DFT results

r2SCAN-L predicts that AlB2-type TaB2 (P6/mmm) (+3.6% shear strain between [0001] and [11-20]) has a calculated band gap E_g of 0.0 eV. Experiment gives unstrained TaB2 (P6/mmm) a band gap of 0 eV (metallic, no gap).
BEEF-vdW predicts that Cd2GeO4 (I4/mmm) has a bulk modulus B of 143 GPa.
DFT (r2SCAN) predicts that orthorhombic CoNi (Pmma) (pressurized to 10 GPa) has an average DOS within approximately ±0.2 eV of the Fermi level of 0.641 states/eV per atom, a ⟨v_F⟩ of 3.885 10⁵ m/s, a spin polarisation near the Fermi level of -60.19 %, a largest single-site spin moment (m_max) of 1.991 μ_B and a local orbital moment on the most magnetic species of 0.072 μ_B. As measured, CoNi (alloy, Fm-3m) at ambient pressure has an ordered moment of 1.8 μB (for Co, neutron diffuse scattering).
OFR2 gives triclinic NbWZr10 (P-1) a calculated band gap E_g of 0.0 eV.
hybrid DFT (HSE06) gives hexagonal CoCu2Ni (P-6m2) a calculated band gap E_g of 0.0 eV.
DFT (r2SCAN) gives Pt2In3 (P-3m1) (-3% uniaxial strain along [11-20], other dimensions held) (remark: doubtful) an elastic strain energy of 10.06 meV per atom.
DFT (PBEsol) gives La2TiGeO7 (Cmc21) (+3% shear strain between [001] and [100]) (remark: doubtful) a CBM effective mass of 2.47 mₑ.
PET-MAD-S 1.6 (machine-learned potential) predicts that rhombohedral BaCaClP (R3m) (remark: without LO-TO splitting) has a highest phonon wavenumber at q = 0 (without LO–TO splitting) of 257 cm^-1.